Computed values

According to DFT-r2SCAN, Sn5Y4Ge (space group C2/m, #12) has a calculated band gap of 0.00 eV.
At the optB88-vdW level, Ca4Te3S (space group Pm-3m, #221) shows a formation energy per atom of -1.90 eV atom⁻¹.
According to BEEF-vdW, Ni3Pt2Fe2 (space group Cmmm, #65) (+1% [100] uniaxial strain, lateral dimensions fixed) has an average DOS within approximately ±0.2 eV of the Fermi level of 1.082 states/eV per atom, a spin polarization around the Fermi energy of -59.93 % and a largest atomic spin magnetic moment of 2.676 μ_B.
At the DFT-r2SCAN level, Al2Ga3N4P (space group R3m, #160) shows a volume of 12.5 Å³ per atom.
At the RPA@r2SCAN level, Al3Pd2Y (space group P6/mmm, #191) shows a formation energy per atom of -0.90 eV atom⁻¹.
At the SCAN level, GaInHf4N2 (space group P-6m2, #187) shows an average DOS within approximately ±0.2 eV of the Fermi level of 0.293 states/eV per atom.
At the DFT-PBEsol level, ZrHf3O8 (space group I-42m, #121) ((001) plane strained biaxially by +2%, remaining dimensions unchanged) shows a strain-induced change in total energy of 16.27 meV/atom and an average in-plane normal stress (+ tensile, − compressive) of 11.37 GPa.
According to r2SCAN+D3(BJ), Sn3ZrSe8 (space group P-3m1, #164) has a formation energy per atom of -0.67 eV atom⁻¹.
According to DFT-r2SCAN, CrCuO4 (space group Cmcm, #63) (+1.6% [100] uniaxial strain, lateral dimensions fixed) (remark: doubtful: this method may have relaxed the cell to another structure than the given one) has a calculated band gap of 0.00 eV.
According to WC, ZnCd3Mg2S6 (space group P2/m, #10) (uniaxially strained by -2% along [001]) has a calculated band gap of 0.15 eV.
According to r2SCAN+D3(BJ), 3R-Nb2CS2 (uniaxially strained by +1.6% along [11-20]) has a c lattice constant of 25.33 Å, a crystallographic density Dx of 5.472 g/cm^3, a mean nearest-neighbour (NN) spacing of 2.330 Å, a shortest Nb nearest-neighbour distance of 2.226 Å, a d_max from Nb to its first coordination shell of 2.489 Å and an average transverse strain of -0.408 %. Experiment gives unstrained Nb2CS2 (R-3m) a = 3.274, c = 25.465 Å (diffraction).
According to MS-PBEl, BiYLa2O4Te2 (space group Amm2, #38) has a calculated direct gap Eg,dir of 1.481 eV.